compound & space group & system & method & remark & result & experiment \\
\hline
rhombohedral Ba$_3$Cr$_2$O$_8$ & R$\bar{3}$m & +2.25% (10$\bar{1}$0) biaxial strain, out-of-plane dimension fixed & DFT-LDA & - & calculated energy gap 0.00 eV & - \\
monoclinic Ba$_5$Hg & C2/m & - & DFT (PBEsol) & - & average volume per atom 49.6 Å3/atom & - \\
hexagonal Zr$_6$WSb$_2$ & P$\bar{6}$2m & - & r2SCAN+rVV10 & - & average volume per atom 21.9 Å3/atom & - \\
monoclinic Al$_4$BAs$_3$Sb$_2$ & Cm & - & r2SCAN meta-GGA & doubtful & orientationally averaged effective hole mass (harmonic average) 0.246 m0 & - \\
cubic BaNbO$_3$ & - & at 3 gigapascals & r2SCAN meta-GGA & - & average volume per atom 13.6 Å3/atom & BaNbO3 (Pm-3m) at ambient pressure: volume = 13.18 Å³/atom (diffraction) \\
tetragonal Sr$_4$Bi$_2$O & I4mm & - & r2SCAN meta-GGA & - & average volume per atom 31.8 Å3/atom & - \\
trigonal K$_2$SrMnV$_2$O$_8$ & P$\bar{3}$m1 & - & N12 & doubtful & orientationally averaged effective hole mass (harmonic average) 8.467 m0 & - \\
cubic Sr$_2$DyBiO$_6$ & Fm$\bar{3}$m & at 4 gigapascals & PBEsol+SOC & - & density of states N(E) averaged over approximately E$_F$ ± 0.2 eV 0.372 states/eV per atom; maximum spin magnetic moment on a single atom 4.805 μB; maximum on-site orbital magnetic moment (absolute value) 2.164 μB & - \\
hexagonal ordered Ga$_{0.5}$Al$_{0.5}$Sb & P6$_3$mc & - & HSE06+D3(BJ) & doubtful & density of states N(E) averaged over approximately E$_F$ ± 0.2 eV 0.149 states/eV per atom & - \\
tetragonal Sr$_2$Y$_2$O$_5$ & P4/mmm & - & HSE06 hybrid DFT & - & calculated minimum vertical band gap 3.901 eV & - \\
rhombohedral Ti$_3$O & R32 & at 2 gigapascals & PET-MAD-S 1.6 (machine-learned potential) & - & average volume per atom 13.4 Å3/atom & Ti3O (P-31c) at ambient pressure: volume = 13.72 Å³/atom (diffraction) \\
orthorhombic Ir$_3$Co$_4$ & Immm & at 9 gigapascals & PBEsol+SOC & - & calculated energy gap 0.00 eV & - \\
trigonal Ni$_2$RhAl$_3$ & P3m1 & - & r2SCAN+rVV10 & - & heat of formation -0.31 eV per atom & - \\
tetragonal Pb$_4$MgSe$_2$Te$_3$ & I4mm & - & r2SCAN meta-GGA & - & heat of formation -0.64 eV per atom & - \\
tetragonal TlHBr$_2$ & I4/mcm & applied [110]–[001] shear of +3% & PET-OMat-S (machine-learned potential) & - & energy relative to the unstrained structure 0.400 meV per atom; shear stress σ$_s$ 0.141 GPa & - \\
rhombohedral GaBiS & R$\bar{3}$m & - & rev-vdW-DF2 & - & average volume per atom 24.3 Å3/atom & - \\